Calculated properties

At the MS2 level, NbSeTe [P3m1] shows a theoretical band-gap energy of 0.00 eV.
Experimentally, unstrained GaSb (sphalerite, F-43m) has a band gap of 0.68 eV (298 K). According to DFT (LDA), GaSb (gallium(III) antimonide) [P63mc] (at the lattice parameters of InSb) has a theoretical band-gap energy of 0.00 eV.
According to HSE06@PBE, a nanosheet of Sb2Te3 (diantimony tritelluride) (in-plane ε_xx = ε_yy = +2%) has a theoretical band-gap energy of 0.87 eV.
At the DFT-PBEsol level, Hf2AlLiO6 [Pmm2] shows a theoretical band-gap energy of 2.18 eV.
According to DFT-PBE, PdCo2 [Immm] has a theoretical band-gap energy of 0.00 eV.
According to DFT-PBE, GaAlN2 [P3m1] has a theoretical band-gap energy of 2.72 eV.
At the DFT-PBEsol level, MgBaSe2 [R-3m] (at p = 4 GPa) shows a theoretical band-gap energy of 1.36 eV.
At the hybrid DFT (HSE06) level, a sheet of BiSbS3 shows a theoretical band-gap energy of 1.40 eV.
According to hybrid DFT (HSE06), YNaSe2 [R-3m] has a theoretical band-gap energy of 2.79 eV.
At the r²SCAN+rVV10 level, PtSSe [C2/m] (biaxially strained by -0.8% in the (001) plane) shows a theoretical band-gap energy of 0.00 eV.
As measured, K2TeBr6 (P21/c) at ambient pressure has an optical gap of 2.17 eV (optical). At the HSE06@PBE level, K2TeBr6 [Fm-3m] (at 2 GPa) (remark: doubtful: the step to a band edge, which was taken from another method's bands, may not hold here) shows a theoretical band-gap energy of 2.01 eV.
As measured, unstrained In2CuLiSe4 (alloy, I-42d) has a band gap of 1.5 eV. According to MS2, In2CuLiSe4 [I-4] (biaxially strained by -1.5% in the (001) plane) has a theoretical band-gap energy of 0.73 eV.
According to hybrid DFT (HSE06), Bi2AlGa [P-4m2] (-2% uniaxial deformation along [001]) (remark: doubtful: the k-points may have missed a band edge, or a crossing of bands) has a theoretical band-gap energy of 0.17 eV.
When SrTiO3 (Pm-3m) at ambient pressure is measured, the band gap is 3.2 eV (298 K). At the DFT (LDA) level, cubic strontium titanium trioxide (at p = 3 GPa) shows a theoretical band-gap energy of 1.76 eV.
According to LAK, PtTiSi2 [Pmmm] (-3.6% uniaxial deformation along [010]) has a theoretical band-gap energy of 0.00 eV.
According to DFT (LDA), Cd2AsI [P3m1] (strained +4.5% in shear between [0001] and [1-100]) (remark: doubtful: so small a gap may close between the k-points) has a theoretical band-gap energy of 0.02 eV.